First-principles data

With PBEsol, we obtain for AgBi3Se6 (P-1) (remark: without LO-TO splitting) a highest-frequency Γ mode without LO–TO splitting of 235 1/cm.

Calculations on NaLaVO$_4$ (P4/nmm, tetragonal) with HSE06 (remark: not the ground state) yield a theoretical VBM–CBM gap of 2.44 eV.

Calculations on Mg$_3$SSe$_2$ (P3m1, trigonal) with PBEsol yield a C$_{13}$ of 37.81 GPa, a C$_{33}$ of 70.37 GPa, a C$_{44}$ of 14.50 GPa, a Poisson's ratio from the Hill-averaged bulk and shear moduli of 0.362, a longitudinal sound velocity v$_l$ (polycrystalline) of 4.921 km s⁻¹ and a polycrystalline shear wave velocity of 2.289 km s⁻¹.

With HSE06+BSE, we obtain for RbScS$_2$ (P6$_3$/mmc, hexagonal) a binding energy of the first direct exciton of 0.595 eV, a lowest dipole-allowed exciton energy of 3.068 eV and a n(589 nm) with excitonic effects of 2.605.

Calculations on MoWRh$_6$ (P-6m2, hexagonal) with TM yield a mean atomic volume of 14.0 Å^3/atom.

Calculations on CaFe2Al3 (P4/mmm) (+1.12% shear strain between [110] and [001]) with LDA yield a net magnetic moment μ of 0.42 Bohr magnetons per atom.

With r2SCAN-L, we obtain for SrPd2GaP (I4mm) a DOS within ~0.2 eV of E$_F$ of 0.567 states/eV per atom.

With AM05, we obtain for cubic lithium antimonide a mean atomic volume of 17.4 Å^3/atom. When it is measured, the volume is 17.75 Å³/atom (diffraction).

With LDA+SOC, we obtain for LiScRhSb (F-43m, cubic) an average electron effective mass of 0.49 m_e.

Calculations on CdZn$_4$Se$_2$Te$_3$ (R3m, rhombohedral) (uniaxial strain ∥ [1-100]: -1%) with HSE06 (remark: without LO-TO splitting) yield a highest-frequency Γ mode without LO–TO splitting of 224 1/cm.

Calculations on TiNiSi$_4$ (P4/mmm, tetragonal) (+0.8% biaxial strain parallel to (100)) with HSE06 yield a DOS within ~0.2 eV of E$_F$ of 0.287 states/eV per atom.

Calculations on Ta$_2$WSi$_2$ (P4/mbm, tetragonal) with PBEsol yield a C$_{33}$ of 312.6 GPa, a C$_{44}$ of 162.8 GPa, a Poisson's ratio from the Hill-averaged bulk and shear moduli of 0.266, a longitudinal sound velocity v$_l$ (polycrystalline) of 5.583 km s⁻¹, a polycrystalline shear wave velocity of 3.151 km s⁻¹ and a Θ$_D$ (elastic) of 423.1 K.